Computed values

formula & symmetry & system & method & result & observed \\
\hline
C49 Si2Zr & - & -1% biaxial strain in the (001) plane & DFT (PBEsol) & lattice constant a 3.636 Å; lattice constant b 14.42 Å; lattice constant c 3.680 Å; density 5.073 g/cm³; mean distance to the nearest neighbour 2.562 Å; shortest distance from Si to its first shell of neighbours 2.414 Å & Si2Zr (Cmcm): a = 3.697, b = 14.74, c = 3.666 Å (powder, Debye-Scherrer X-ray diffraction, on the paper's own axes); unstrained Si2Zr (orthorhombic, Cmcm): density 4880 kg/m³, or 4.88 g/cm³ \\
Ba2O6PbZr & P4/mmm, #123 & -1.5% uniaxial strain along [001] & DFT (PBEsol) & lattice constant a 4.247 Å; lattice constant c 8.297 Å; density 7.423 g/cm³; mean distance to the nearest neighbour 2.263 Å; shortest distance from O to its first shell of neighbours 2.031 Å; longest distance from O to its first shell of neighbours 2.124 Å & - \\
Co3Pd3In2Bi2 & Pmm2 & +1% biaxial strain in the (010) plane & DFT (PBEsol) & lattice constant a 4.432 Å; lattice constant b 5.271 Å; lattice constant c 7.684 Å; density 10.58 g/cm³; mean distance to the nearest neighbour 2.533 Å; shortest distance from Co to its first shell of neighbours 2.427 Å & - \\
HfMn2 & P63/mmc, #194 & - & DFT-LDA & lattice constant a 4.779 Å; lattice constant c 7.948 Å; density 12.18 g/cm³; mean distance to the nearest neighbour 2.506 Å & a = 4.995, c = 8.213 Å (MgZn2 type, X-ray powder diffraction) \\
Ca6Mn2Sn7 & C2/m, #12 & - & DFT (PBE) & lattice constant a 14.62 Å; lattice constant b 4.761 Å; lattice constant c 12.04 Å; β of the conventional cell 93.10 ° & - \\
LaYRu4Sb4 & C2/m & -0.75% uniaxial strain along [001] & DFT (PBE) & lattice constant a 11.93 Å; lattice constant b 4.453 Å; lattice constant c 8.801 Å; density 8.549 g/cm³; mean distance to the nearest neighbour 2.744 Å; shortest distance from Ru to its first shell of neighbours 2.563 Å & - \\
ordered InP0.5As0.5 & I-42d, #122 & - & DFT (PBEsol) & lattice constant a 5.977 Å; lattice constant c 11.94 Å; density 5.223 g/cm³; mean distance to the nearest neighbour 2.569 Å & - \\
TiNiAl2 & Fm-3m & - & DFT (PBE) & lattice constant a 6.100 Å; density 4.697 g/cm³; mean distance to the nearest neighbour 2.641 Å & - \\
Cu6ZnBi & Pmm2 & +1% biaxial strain in the (010) plane & r2SCAN meta-GGA & lattice constant a 4.250 Å; lattice constant b 5.651 Å; lattice constant c 4.650 Å; density 9.749 g/cm³; mean distance to the nearest neighbour 2.543 Å; shortest distance from Cu to its first shell of neighbours 2.435 Å & - \\
Ga4N6ScY & Cm, #8 & +1.2% biaxial strain in the (001) plane & DFT (PBE) & lattice constant a 5.930 Å; lattice constant b 10.30 Å; lattice constant c 5.212 Å; density 5.183 g/cm³; mean distance to the nearest neighbour 2.013 Å; shortest distance from Y to its first shell of neighbours 2.259 Å & - \\
Zr2Ti3N5 & C2/m & +2.4% uniaxial strain along [001] & DFT (PBE) & lattice constant a 10.35 Å; lattice constant b 3.096 Å; lattice constant c 7.813 Å; density 6.076 g/cm³; mean distance to the nearest neighbour 2.134 Å; shortest distance from Zr to its first shell of neighbours 2.205 Å & - \\
Fe3Mn2Ni7 & Fmmm, #69 & - & DFT (PBEsol) & lattice constant a 4.963 Å; lattice constant b 6.999 Å; lattice constant c 15.00 Å; density 8.776 g/cm³; mean distance to the nearest neighbour 2.464 Å; shortest distance from Mn to its first shell of neighbours 2.480 Å & - \\
ordered Sn0.5Si0.5C & P63mc, #186 & -1.5% uniaxial strain along [11-20] & DFT (PBEsol) & lattice constant a 3.318 Å; lattice constant c 10.94 Å; density 5.490 g/cm³; mean distance to the nearest neighbour 1.944 Å; shortest distance from Sn to its first shell of neighbours 2.089 Å; longest distance from Sn to its first shell of neighbours 2.193 Å & - \\
GdCo4C & P6/mmm & - & PBE+U & lattice constant a 5.036 Å; lattice constant c 6.672 Å & - \\
N2SnZn & R3m, #160 & - & DFT (PBEsol) & lattice constant a 3.383 Å; lattice constant c 16.38 Å; density 6.509 g/cm³; mean distance to the nearest neighbour 2.039 Å; shortest distance from Zn to its first shell of neighbours 2.025 Å; longest distance from Zn to its first shell of neighbours 2.091 Å & - \\
PdPt2Si4Ti & Pm, #6 & - & r2SCAN meta-GGA & lattice constant a 5.555 Å; lattice constant b 3.522 Å; lattice constant c 6.222 Å; density 8.959 g/cm³; mean distance to the nearest neighbour 2.454 Å; β of the conventional cell 90.35 ° & - \\
NbBGe2 & R3m & at 20 GPa & DFT (PBEsol) & lattice constant a 3.061 Å; lattice constant c 19.70 Å; density 7.759 g/cm³; mean distance to the nearest neighbour 2.291 Å; shortest distance from B to its first shell of neighbours 2.137 Å; longest distance from B to its first shell of neighbours 2.222 Å & - \\
Ca6MnFe3O12 & C2 & - & PBE+U & lattice constant a 8.981 Å; lattice constant b 9.352 Å; lattice constant c 6.422 Å; β of the conventional cell 93.30 ° & - \\
Ca3Ga & Fm-3m, #225 & - & r2SCAN meta-GGA & lattice constant a 7.856 Å; density 2.602 g/cm³; mean distance to the nearest neighbour 3.402 Å & - \\
CsInVF5 & Imma & - & PBE+U & lattice constant a 6.505 Å; lattice constant b 8.039 Å; lattice constant c 12.81 Å & - \\
beta-HfMo2O8 & C2/c & -2% biaxial strain in the (001) plane & DFT (PBEsol) & lattice constant a 11.25 Å; lattice constant b 7.615 Å; lattice constant c 7.400 Å; density 6.077 g/cm³; mean distance to the nearest neighbour 1.824 Å; shortest distance from O to its first shell of neighbours 1.694 Å & HfMo2O8 (C2/c): a = 11.414, b = 7.91, c = 7.439 Å (powder X-ray diffraction, on the paper's own axes) \\
ordered CuTe0.5Se0.5 & P-6m2, #187 & -3% biaxial strain in the (0001) plane & DFT (PBE) & lattice constant a 3.931 Å; lattice constant c 5.621 Å; density 7.367 g/cm³; mean distance to the nearest neighbour 2.646 Å; shortest distance from Te to its first shell of neighbours 2.719 Å; longest distance from Te to its first shell of neighbours 2.719 Å & - \\
TiW & Cmmm, #65 & -1% biaxial strain in the (001) plane & DFT (PBEsol) & lattice constant a 3.109 Å; lattice constant b 4.474 Å; lattice constant c 4.460 Å; density 12.40 g/cm³; mean distance to the nearest neighbour 2.718 Å; shortest distance from Ti to its first shell of neighbours 2.718 Å & - \\
HfO8Sn3 & P2/m, #10 & -1.2% biaxial strain in the (001) plane & DFT (PBEsol) & lattice constant a 4.733 Å; lattice constant b 3.167 Å; lattice constant c 9.730 Å; density 7.543 g/cm³; mean distance to the nearest neighbour 2.062 Å; shortest distance from Hf to its first shell of neighbours 2.061 Å & - \\